DFT results

Within HSE06, SrCaO2 in I41/amd is found to have a theoretical band gap of 5.0 eV.

Within r2SCAN, KNbMoO6 in P1 is found to have a theoretical band gap of 2.7 eV.

Within HSE06, Na4LiAlS4 in I222 is found to have a theoretical band gap of 4.1 eV.

Sr3As2O2Te4 in C2 was studied in HSE06, where its theoretical band gap equals 1.9 eV.

Within r2SCAN, Cu3AsS4 in P-43m is found to have a theoretical band gap of 0.0 eV. Measurements on Cu3AsS4 (phase not stated) find a band gap of 1.24 eV (298 K).

KHgAsO4 in Fdd2 was studied in DD-r2SCANH with spin-orbit coupling, where its theoretical band gap equals 3.4 eV.

Within HSE06, sodium bismuth tungstate in I-4 is found to have a theoretical band gap of 4.2 eV. In experiments on NaBiW2O8 (alloy, I41/a), the band gap is 3.5 eV (300 K, optical transmission).

NbNiTl in F-43m was studied in r2SCAN+rVV10, where its theoretical band gap equals 0.3 eV.

NH4GeBr3 in R3m was studied in r2SCAN+D4, where its theoretical band gap equals 1.4 eV.

ZnB2Se4 in I-4 was studied in evGW0, where its theoretical band gap equals 3.6 eV.

KBiZr2O6 in R3 was studied in r2SCAN, where its theoretical band gap equals 3.9 eV.

Within HSE06, sodium hexathiohypodiphosphate in C2/m is found to have a theoretical band gap of 3.9 eV.

Within DD-r2SCANH with spin-orbit coupling, lead orthosilicate in Cm is found to have a theoretical band gap of 5.1 eV.

12R-lead iodide was studied in DD-RSH-CAM with spin-orbit coupling, where its theoretical band gap equals 2.6 eV. As measured, PbI2 (P-3m1) has a band gap of 2.3 eV.

Within DD-r2SCANH with spin-orbit coupling, In2GaAlO6 in P-6m2 is found to have a theoretical band gap of 4.8 eV.

Within r2SCAN+rVV10, Sc2RhBr2 in I4/mmm is found to have a theoretical band gap of 0.0 eV.

Within r2SCAN+rVV10, BaHgI2 in Fm-3m is found to have a theoretical band gap of 2.6 eV.

Within r2SCAN+rVV10, Zr2AsP in R-3m is found to have a theoretical band gap of 0.0 eV.

lanthanum dibromide in I4/mmm was studied in r2SCAN+rVV10, where its theoretical band gap equals 0.0 eV.

ilmenite-type zinc metasilicate in R-3 was studied in r2SCAN+rVV10, where its theoretical band gap equals 4.8 eV.

Within HSE06, NaSrBi in P63/mmc is found to have a theoretical band gap of 0.0 eV.

Within DD-r2SCANH, Mg(SCN)2 in C2/m is found to have a theoretical band gap of 6.6 eV.

Within r2SCAN, CsTa(BO3)2 in R3m is found to have a theoretical band gap of 3.2 eV.

Within r2SCAN+D4, Bi3AsTe3Se3 in P3m1 is found to have a theoretical band gap of 0.9 eV.